NbTaP4 (space group Cm, No. 8); PBE; lattice constant a: 8.900 Å; lattice constant b: 3.287 Å; lattice constant c: 7.552 Å; density: 6.846 g/cm³; mean distance to the nearest neighbour: 2.468 Å; β of the conventional cell: 119.1 °
GaTaO4 (space group C2); LDA (remark: doubtful); hole mass (harmonic mean over directions): 4.918 m_e
Sn8Pb2Se5Te5 (space group Cm, No. 8), ε_biax = -1.6% in the (001) plane; r2SCAN; longest distance from Se to its first shell of neighbours: 3.415 Å; strain normal to the (001) plane: 1.664 %
half-Heusler CuMgSb (space group F-43m, No. 216); AM05; lowest optical phonon at the zone centre (negative if imaginary): 170.7 cm⁻¹
Co8Ge5Si3 (space group R3), +2.25% shear strain between [0001] and [1-100]; PBE; mean distance to the nearest neighbour: 2.344 Å; shortest distance from Ge to its first shell of neighbours: 2.335 Å; longest distance from Ge to its first shell of neighbours: 2.871 Å
As2Te3 (space group C2/m, No. 12), uniaxial strain ε = -0.8% along [100]; PBEsol+D3; volume: 27.3 Å³/atom; vs lab value: unstrained As2Te3 (C2/m): volume 28.35 Å³/atom (300 K, diffraction)
α-Mg3Sb2, keeping the Mg3Bi2 lattice; PBEsol; elastic constant C44: 9.86 GPa; Poisson's ratio (Hill average): 0.339; longitudinal speed of sound in a polycrystal: 3.634 km/s; transverse speed of sound in a polycrystal: 1.795 km/s; elastic Debye temperature: 198.7 K; vs lab value: unstrained Mg3Sb2 (P-3m1): longitudinal speed of sound 3.79 km/s, transverse speed of sound 1.984 km/s (polycrystal, resonant ultrasound spectroscopy), Debye temperature 241 K (single crystal, calorimetric, T^3 term of low-temperature heat capacity)
L10 NiFe (space group P4/mmm), +1.6% uniaxial strain along [001]; PBE; net moment: 1.62 μB/atom; vs lab value: unstrained Fe0.5Ni0.5 (alloy, Fm-3m): saturation moment per atom 1.56 μB (single crystal, 300 K, disordered, volume magnetization)
MoW2O9 (space group Cmmm, No. 65); PET-OMat-S (machine-learned potential); shear modulus (Hill average): 107.2 GPa; Young's modulus (Hill average): 264.2 GPa
Ru2CuAl5 (space group Pmm2); PBEsol; density: 6.065 g/cm³; mean distance to the nearest neighbour: 2.570 Å; lattice constant a: 3.106 Å; lattice constant b: 4.109 Å; lattice constant c: 8.594 Å; mean distance from the Ru site to its 13 nearest neighbours: 2.762 Å
10H-ZnS (space group P63mc, No. 186); PBE; energy of formation: -0.82 eV/atom; vs lab value: ZnS (phase not stated): formation enthalpy -206 kJ/mol (298 K)
ZrMo3N4 (space group C2/m); PET-OMat-S (machine-learned potential); energy of formation: -0.62 eV/atom
AlB3N4 (space group Imm2, No. 44); PBE+D3(BJ); volume: 9.9 Å³/atom
Al2Mo (space group P4/mmm, No. 123), ε_biax = +0.75% in the (001) plane; EAM (force field); volume: 22.2 Å³/atom
CdPb2S2Se (space group P-3m1, No. 164); PET-OMat-S (machine-learned potential); volume: 25.8 Å³/atom
HfLi8O6 (space group R-3, No. 148), external pressure of 9 GPa; PBEsol+U; volume: 8.2 Å³/atom